Relaxed structures from a DFT study of Ni on B's site in BAs (F-43m)

They can include metastable forms, forms that only their symmetry keeps from distorting, and reference structures, such as a clean host or a free molecule. Many lattices were held, and may come from another functional.

A supercell with the defect (32 As, 31 B and 1 Ni atoms, charge +1), relaxed in r2SCAN:
64
Lattice="0 9.573 0 -9.573 0 0 0 0 9.573" pbc="T T T"
B -2.411 2.411 0.001
B -7.162 7.162 0.001
As -3.592 1.194 1.189
As -5.971 3.602 1.2
As -1.194 3.592 1.189
As -8.379 5.981 1.19
As -3.603 5.97 1.2
As -5.981 8.379 1.189
As -8.295 1.279 1.274
As -1.279 8.294 1.275
B -2.411 0.006 2.407
B -4.785 2.392 2.388
B -0.006 2.411 2.407
B -7.181 4.788 2.388
B -2.392 4.785 2.388
B -9.567 7.162 2.407
B -4.788 7.181 2.388
B -7.162 9.567 2.407
As -5.97 1.204 3.598
As -1.194 1.194 3.588
As -8.369 3.603 3.598
As -3.589 3.589 3.584
As -5.984 5.984 3.584
As -1.204 5.97 3.599
As -8.379 8.379 3.588
As -3.603 8.369 3.598
B -4.787 0 4.782
B 0 0 4.782
B -7.181 2.392 4.784
B -2.392 2.392 4.781
B -4.787 4.786 4.782
B 0 4.786 4.782
B -7.181 7.181 4.781
B -2.392 7.181 4.784
As -8.379 1.194 5.977
As -3.603 1.204 5.966
As -5.984 3.589 5.98
As -1.204 3.603 5.966
As -8.369 5.97 5.966
As -3.589 5.984 5.98
As -5.97 8.369 5.966
As -1.194 8.379 5.977
B -7.162 0.006 7.158
B -9.567 2.411 7.157
B -4.788 2.392 7.176
B -7.181 4.785 7.176
B -2.392 4.788 7.176
B -4.785 7.181 7.176
B -0.006 7.162 7.157
B -2.411 9.567 7.158
As -1.278 1.279 8.29
As -8.295 8.294 8.29
As -5.981 1.194 8.375
As -8.379 3.592 8.375
As -3.603 3.603 8.365
As -5.97 5.97 8.365
As -1.194 5.981 8.375
As -3.592 8.379 8.375
B -4.787 0 9.569
Ni 0 0 9.569
B -7.162 2.411 9.563
B -4.787 4.786 9.569
B 0 4.786 9.569
B -2.411 7.162 9.563

A supercell with the defect (108 As, 107 B and 1 Ni atoms, charge +1), relaxed in r2SCAN:
216
Lattice="0 14.3596 0 -14.3596 0 0 0 0 14.3596" pbc="T T T"
B -4.778 -0.001 0.001
B -4.789 4.792 0.002
B -11.962 7.181 -0.001
B -7.183 7.178 0.004
B -2.394 7.18 0
B -9.572 9.574 0.008
B -4.8 9.558 0.006
B 0.001 9.567 0.005
B -2.413 11.926 0.023
B -11.979 11.968 0.015
B -7.177 11.968 0.002
Ni -0.155 14.348 0.011
As -8.373 1.195 1.194
As -3.564 1.179 1.19
As -13.113 1.253 1.218
As -10.759 3.603 1.194
As -5.977 3.584 1.194
As -1.192 3.6 1.19
As -13.161 5.987 1.195
As -8.374 5.98 1.195
As -3.591 5.984 1.196
As -10.768 8.374 1.199
As -5.991 8.367 1.199
As -1.199 8.372 1.202
As -3.609 10.741 1.21
As -13.171 10.759 1.211
As -8.374 10.77 1.199
As -10.768 13.164 1.196
As -5.977 13.161 1.199
As -1.234 13.009 1.351
B -9.577 2.389 2.386
B -4.773 2.384 2.386
B -0.018 2.395 2.395
B -11.967 4.786 2.388
B -7.178 4.781 2.39
B -2.394 4.789 2.393
B -9.57 7.176 2.393
B -4.791 7.175 2.395
B 0.001 7.178 2.395
B -11.964 9.566 2.398
B -7.182 9.569 2.396
B -2.397 9.557 2.407
B -9.573 11.965 2.395
B -4.791 11.959 2.401
B -11.979 14.344 2.392
B -2.413 14.336 2.434
B -7.177 14.358 2.392
B -0.012 11.874 2.486
As -10.768 1.2 3.593
As -5.977 1.191 3.587
As -1.197 1.185 3.595
As -13.155 3.595 3.594
As -8.375 3.587 3.586
As -3.585 3.584 3.586
As -10.766 5.982 3.59
As -5.985 5.977 3.589
As -1.197 5.983 3.59
As -13.164 8.37 3.597
As -8.377 8.374 3.591
As -3.597 8.366 3.596
As -1.203 10.71 3.65
As -10.771 10.768 3.591
As -5.987 10.764 3.595
As -13.171 13.149 3.601
As -3.609 13.15 3.619
As -8.374 13.161 3.59
B -11.969 2.39 4.785
B -7.177 2.389 4.779
B -2.394 2.39 4.788
B -9.572 4.783 4.782
B -4.787 4.782 4.783
B -0.007 4.788 4.787
B -11.964 7.176 4.786
B -7.18 7.177 4.787
B -2.396 7.175 4.791
B -0.001 9.538 4.821
B -9.573 9.571 4.788
B -4.789 9.569 4.79
B -11.964 11.961 4.794
B -7.182 11.963 4.79
B -2.397 11.953 4.803
B -9.572 14.351 4.786
B -4.8 14.354 4.802
B 0.001 14.354 4.793
As -13.163 1.194 5.984
As -8.374 1.199 5.979
As -3.593 1.193 5.984
As -10.765 3.591 5.98
As -5.984 3.588 5.978
As -1.197 3.588 5.982
As -13.158 5.983 5.982
As -8.376 5.982 5.982
As -3.593 5.98 5.981
As -10.768 8.376 5.984
As -5.985 8.374 5.985
As -1.199 8.361 5.999
As -13.164 10.763 5.99
As -8.377 10.768 5.986
As -3.597 10.764 5.994
As -10.768 13.16 5.986
As -5.991 13.16 5.992
As -1.199 13.158 5.988
B -11.962 0.001 7.179
B -2.394 0 7.18
B -14.357 2.396 7.176
B -9.569 2.394 7.173
B -4.789 2.393 7.176
B -11.963 4.788 7.173
B -7.179 4.786 7.177
B -2.394 4.789 7.176
B -9.573 7.18 7.179
B -4.787 7.179 7.18
B -0.004 7.179 7.18
B -11.964 9.574 7.183
B -7.18 9.573 7.183
B -2.396 9.569 7.185
B -9.57 11.967 7.184
B -4.791 11.964 7.185
B 0.001 11.965 7.182
B -7.183 14.355 7.181
As -10.764 1.2 8.37
As -5.986 1.201 8.373
As -1.197 1.2 8.37
As -13.16 3.598 8.366
As -8.375 3.592 8.373
As -3.595 3.594 8.367
As -10.767 5.985 8.374
As -5.984 5.985 8.375
As -1.197 5.996 8.363
As -13.158 8.377 8.376
As -8.376 8.378 8.377
As -3.593 8.378 8.38
As -10.766 10.769 8.377
As -5.985 10.771 8.382
As -1.197 10.769 8.376
As -13.161 13.164 8.372
As -8.374 13.164 8.379
As -3.591 13.163 8.376
B -14.354 4.82 9.54
B -14.355 0.007 9.565
B -9.567 0.006 9.567
B -11.957 2.403 9.558
B -7.179 2.395 9.571
B -2.39 2.404 9.561
B -9.57 4.79 9.57
B -4.787 4.789 9.571
B -11.963 7.186 9.571
B -7.179 7.183 9.574
B -2.394 7.183 9.571
B -9.572 9.578 9.577
B -4.787 9.577 9.578
B -0.007 9.573 9.572
B -11.967 11.971 9.574
B -7.178 11.97 9.578
B -2.394 11.967 9.571
B -4.789 14.358 9.568
As -13.158 1.213 10.745
As -1.197 3.649 10.711
As -8.373 1.199 10.769
As -3.593 1.211 10.756
As -10.766 3.594 10.765
As -5.985 3.594 10.765
As -13.16 5.993 10.762
As -8.375 5.986 10.767
As -3.595 5.992 10.765
As -10.765 8.379 10.768
As -5.984 8.382 10.771
As -1.197 8.378 10.771
As -13.155 10.766 10.765
As -8.375 10.773 10.772
As -3.585 10.774 10.775
As -10.759 13.165 10.756
As -5.977 13.166 10.776
As -1.192 13.169 10.759
B -11.962 0.014 11.949
B -14.348 2.485 11.875
B -7.177 0.003 11.967
B -2.384 0.006 11.953
B -9.57 2.397 11.962
B -4.786 2.396 11.964
B -11.957 4.801 11.957
B -7.179 4.789 11.964
B -2.39 4.799 11.956
B -14.357 7.183 11.963
B -9.569 7.186 11.966
B -4.789 7.184 11.967
B -11.969 9.574 11.97
B -7.177 9.58 11.97
B -2.393 9.572 11.97
B -9.577 11.974 11.97
B -4.773 11.974 11.975
B -0.017 11.964 11.965
As -1.185 1.35 13.01
As -13.158 3.614 13.146
As -3.593 3.603 13.149
As -13.113 13.142 13.107
As -10.764 1.201 13.158
As -5.977 1.196 13.164
As -8.373 3.591 13.161
As -10.764 5.99 13.16
As -5.986 5.986 13.158
As -1.197 5.99 13.159
As -13.163 8.375 13.165
As -8.374 8.38 13.161
As -3.593 8.376 13.167
As -10.768 10.767 13.16
As -5.977 10.773 13.169
As -1.197 10.765 13.175
As -8.373 13.165 13.165
As -3.564 13.17 13.18
B -11.962 2.411 14.345
B -9.575 0.002 14.357
B -7.177 2.393 14.357
B -2.384 2.407 14.354
B -14.355 4.795 14.353
B -9.567 4.792 14.353

A supercell with the defect (32 As, 31 B and 1 Ni atoms, charge +1), relaxed in HSE06 with r2SCAN's correction to the forces for the k-mesh:
64
Lattice="0 9.5368 0 -9.5368 0 0 0 0 9.5368" pbc="T T T"
B -9.532 4.765 0.002
B -7.14 7.129 0.018
B -4.762 9.534 0.002
As -3.557 1.183 1.177
As -5.959 3.565 1.199
As -1.191 3.574 1.188
As -8.335 5.934 1.203
As -3.578 5.953 1.202
As -5.957 8.342 1.195
As -8.306 1.221 1.31
As -1.179 8.224 1.314
B -2.364 0.009 2.387
B -4.757 2.373 2.371
B -0.017 2.401 2.41
B -7.142 4.755 2.389
B -2.378 4.766 2.38
B -9.501 7.098 2.439
B -4.763 7.153 2.384
B -7.139 9.519 2.409
As -5.948 1.193 3.584
As -1.192 1.191 3.593
As -8.337 3.581 3.591
As -3.582 3.573 3.569
As -1.2 5.94 3.597
As -5.957 5.955 3.581
As -8.335 8.334 3.603
As -3.578 8.335 3.585
B -4.773 0.004 4.764
B -7.147 2.38 4.765
B -2.391 2.391 4.761
B -9.531 4.779 4.758
B -4.765 4.769 4.768
B -7.141 7.147 4.782
B -2.379 7.156 4.771
B -9.532 9.535 4.772
As -3.6 1.202 5.943
As -1.207 3.62 5.916
As -8.348 1.194 5.958
As -5.964 3.575 5.962
As -8.337 5.946 5.955
As -3.582 5.967 5.964
As -5.958 8.338 5.972
As -1.191 8.348 5.962
B -2.4 0.015 7.115
B -9.522 2.466 7.07
B -2.391 4.776 7.146
B -0.016 7.127 7.136
B -7.168 0.005 7.164
B -4.78 2.384 7.153
B -7.147 4.772 7.156
B -4.757 7.165 7.164
As -1.266 1.364 8.171
As -8.349 3.579 8.343
As -3.6 3.594 8.335
As -1.192 5.944 8.345
As -5.948 5.953 8.344
As -8.305 8.228 8.314
As -5.967 1.181 8.356
As -3.557 8.36 8.353
Ni -0.112 0.06 9.477
B -7.169 2.371 9.532
B -2.399 2.42 9.522
B -4.773 4.773 9.533
B -2.363 7.151 9.527

A supercell with the defect (32 As, 31 B and 1 Ni atoms, charge +1), relaxed in HSE06 with r2SCAN's correction to the forces for the k-mesh:
64
Lattice="0 9.5368 0 -9.5368 0 0 0 0 9.5368" pbc="T T T"
B -2.402 2.404 0.008
B -7.133 7.135 0.008
As -3.581 1.189 1.191
As -5.949 3.588 1.201
As -1.191 3.579 1.191
As -3.59 5.947 1.201
As -8.348 5.956 1.191
As -5.958 8.346 1.191
As -8.256 1.281 1.283
As -1.283 8.254 1.283
B -2.402 0.01 2.402
B -4.766 2.385 2.382
B -0.008 2.404 2.402
B -7.152 4.771 2.382
B -2.382 4.768 2.382
B -9.527 7.135 2.402
B -4.769 7.154 2.382
B -7.133 9.529 2.402
As -5.949 1.199 3.59
As -1.191 1.189 3.581
As -8.338 3.588 3.59
As -3.577 3.575 3.577
As -1.201 5.947 3.59
As -5.962 5.96 3.577
As -8.348 8.346 3.581
As -3.59 8.336 3.59
B -9.536 0.001 4.767
B -4.767 0.001 4.767
B -7.152 2.385 4.769
B -2.382 2.385 4.766
B -9.536 4.769 4.767
B -4.767 4.769 4.767
B -7.152 7.154 4.766
B -2.382 7.154 4.769
As -3.59 1.199 5.949
As -1.201 3.588 5.949
As -8.338 5.947 5.949
As -5.949 8.336 5.949
As -8.348 1.189 5.958
As -5.962 3.575 5.962
As -3.577 5.96 5.962
As -1.191 8.346 5.958
B -7.133 0.01 7.133
B -9.527 2.404 7.133
B -0.008 7.135 7.133
B -2.402 9.529 7.133
B -4.769 2.385 7.152
B -7.152 4.768 7.152
B -2.382 4.771 7.152
B -4.766 7.154 7.152
As -5.958 1.189 8.348
As -1.283 1.281 8.256
As -8.348 3.579 8.348
As -3.59 3.588 8.338
As -5.949 5.947 8.338
As -1.191 5.956 8.348
As -8.256 8.254 8.256
As -3.581 8.346 8.348
Ni -9.536 0.001 9.536
B -4.767 0.001 9.536
B -7.133 2.404 9.527
B -9.536 4.769 9.536
B -4.767 4.769 9.536
B -2.402 7.135 9.527

A supercell with the defect (32 As, 31 B and 1 Ni atoms, charge +1), relaxed in PBEsol with r2SCAN's correction to the forces for the k-mesh:
64
Lattice="0 9.5552 0 -9.5552 0 0 0 0 9.5552" pbc="T T T"
B -4.777 0.001 -0.001
Ni 0.001 0.001 -0.001
B -2.406 2.408 0.006
B -4.777 4.779 -0.001
B 0.001 4.779 -0.001
B -7.148 7.15 0.006
As -3.586 1.19 1.192
As -5.96 3.595 1.203
As -1.192 3.584 1.192
As -8.365 5.969 1.192
As -3.597 5.958 1.203
As -5.971 8.363 1.192
As -8.28 1.275 1.277
As -1.277 8.278 1.277
B -2.406 0.008 2.406
B -4.775 2.388 2.386
B -0.006 2.408 2.406
B -7.167 4.78 2.386
B -2.386 4.777 2.386
B -9.548 7.15 2.406
B -4.778 7.169 2.386
B -7.148 9.55 2.406
As -5.96 1.201 3.597
As -1.192 1.19 3.586
As -8.354 3.595 3.597
As -3.583 3.581 3.583
As -5.974 5.972 3.583
As -1.203 5.958 3.597
As -8.365 8.363 3.586
As -3.597 8.352 3.597
B -4.777 0.001 4.777
B 0.001 0.001 4.777
B -7.167 2.388 4.778
B -2.386 2.388 4.775
B -4.777 4.779 4.777
B 0.001 4.779 4.777
B -7.167 7.169 4.775
B -2.386 7.169 4.778
As -8.365 1.19 5.971
As -3.597 1.201 5.96
As -5.974 3.581 5.974
As -1.203 3.595 5.96
As -8.354 5.958 5.96
As -3.583 5.972 5.974
As -5.96 8.352 5.96
As -1.192 8.363 5.971
B -7.148 0.008 7.148
B -9.548 2.408 7.148
B -0.006 7.15 7.148
B -2.406 9.55 7.148
B -4.778 2.388 7.167
B -7.167 4.777 7.167
B -2.386 4.78 7.167
B -4.775 7.169 7.167
As -1.277 1.275 8.28
As -8.28 8.278 8.28
As -5.971 1.19 8.365
As -8.365 3.584 8.365
As -3.597 3.595 8.354
As -5.96 5.958 8.354
As -1.192 5.969 8.365
As -3.586 8.363 8.365
B -7.148 2.408 9.548
B -2.406 7.15 9.548
